First-principles data

Compound & Space group & System & lab value & Functional & Remark & Result \\
\hline
InHgO & Cmme & at 9 GPa & - & DFT-PBEsol & - & volume 17 Å³ per atom \\
Li5CdAg6Sn4 & Fmm2 & -3% uniaxial strain along [001], other dimensions held & - & DFT-PBE & - & mean distance to the nearest neighbour 2.886 Å; shortest distance from Ag to its first shell of neighbours 2.869 Å; longest distance from Ag to its first shell of neighbours 3.061 Å \\
antiperovskite Fe3RhN & Pm-3m & +1% biaxial strain in the (001) plane, other dimensions held & unstrained Fe3RhN (Pm-3m): saturation moment per atom = 1.66 μB (powder, saturation magnetisation) & DFT-PBE & - & magnetic moment 1.8 μB per atom \\
Pr$_2$ZnTiO$_6$ & Fm$\bar{3}$m & - & - & PBEsol+U & - & magnetic moment 0.4 μB per atom \\
Ni$_3$Hg$_2$Ga & P4/mmm & - & - & MACE-MPA-0 (machine-learned potential) & - & lowest optical phonon at the zone centre (negative if imaginary) 57.33 cm⁻¹ \\
PbGeS$_4$ & Cmmm & - & - & SevenNet-0 (machine-learned potential) & doubtful: it relaxed to a cell whose proportions differ from the given one's by over 8% & lowest optical phonon at the zone centre (negative if imaginary) -49.57 cm⁻¹ \\
ZrRuN$_2$ & P$\bar{6}$m2 & constrained to the ZrTiN$_2$ lattice & - & DFT-PBEsol & doubtful & mean Fermi velocity 2.478 10⁵ m/s \\
zirconium tetraiodide & C2/c & -2.25% (001) biaxial strain & - & PET-OMAD-S+D3(BJ) (machine-learned potential) & - & volume 34 Å³ per atom \\
WZrS$_3$Se & - & 2D form & - & DFT-PBE & - & density of states within about 0.2 eV of the Fermi level 0.533 states/eV per atom \\
GaAl$_2$N$_3$ & Immm & +1% (001) biaxial strain & - & SevenNet-l3i5+D3(BJ) (machine-learned potential) & - & energy relative to the unstrained cell 3.053 meV/atom; mean in-plane stress, positive in tension 5.581 GPa \\
InGaO$_3$ & Cm & - & InGaO3 (P63/mmc): volume = 11.42 Å³/atom (diffraction) & PBE+D3(BJ) & - & volume 12 Å³ per atom \\
barium hexaboride & Pm$\bar{3}$m & - & - & AM05 & - & bulk modulus 149 GPa \\
LiRhIn$_2$ & Fm$\bar{3}$m & - & - & DFT-PBE & - & density of states within about 0.2 eV of the Fermi level 0.386 states/eV per atom; mean Fermi velocity 8.768 10⁵ m/s; shear modulus (Hill average) 37.45 GPa; Young's modulus (Hill average) 98.77 GPa; elastic constant C11 113.5 GPa; elastic constant C12 79.58 GPa \\
Li$_4$Mg & C2/m & +3% biaxial (001) strain at constant perpendicular cell length & - & rev-vdW-DF2 & - & density of states within about 0.2 eV of the Fermi level 0.489 states/eV per atom; energy relative to the unstrained cell 4.496 meV/atom; mean in-plane stress, positive in tension 1.129 GPa \\
trigonal Cs3SbAsCl9 & P3m1 & - & - & PBE+D3(BJ) & - & electron effective mass 0.54 electron masses \\
Mn$_6$InZnN$_2$ & P4/mmm & constrained to the Mn$_6$AgZnN$_2$ lattice & - & DFT-PBEsol & - & magnetic moment 0.7 μB per atom \\
InGaSc2N4 & P-42m & - & - & PET-OMAD-S+D3(BJ) (machine-learned potential) & - & lowest optical phonon at the zone centre (negative if imaginary) 136.0 cm⁻¹ \\
zinc-blende indium phosphide & - & uniaxial [110] strain of +1.5% & unstrained InP (F-43m): hole mass = 0.4 m_e (averaged) & DFT (LDA) & - & hole mass (harmonic mean over directions) 0.109 m_e; energy relative to the unstrained cell 1.410 meV/atom; uniaxial stress, positive in tension 1.363 GPa \\
stannite-type silver zinc tin sulfide & - & -1.5% (110) biaxial strain & - & HSE06@PBE & - & calculated band gap 1.2 eV \\
LaFeO3 & Pm-3m & - & LaFeO3 (Pnma): ordered moment = 4.6 μB (for Fe) & TPSS & - & density of states within about 0.2 eV of the Fermi level 0.502 states/eV per atom; spin polarisation near the Fermi level -66.07 %; largest spin moment on one atom 2.354 μB \\
PbTiO3 & P4mm & +2.4% biaxial strain in the (001) plane & - & DFT (LDA) & - & energy relative to the unstrained cell 10.90 meV/atom; mean in-plane stress, positive in tension 6.326 GPa \\
BCT-zinc oxide & - & - & ZnO (P63mc): volume = 11.80 Å³/atom (diffraction) & DFT-PBEsol & - & volume 12 Å³ per atom \\
DyFe2Si2 & I4/mmm & - & - & PET-OMat-S (machine-learned potential) & - & volume 15 Å³ per atom \\
ZnSn$_3$O$_4$ & P4mm & - & - & DFT-PBE & - & calculated smallest direct gap 1.648 eV \\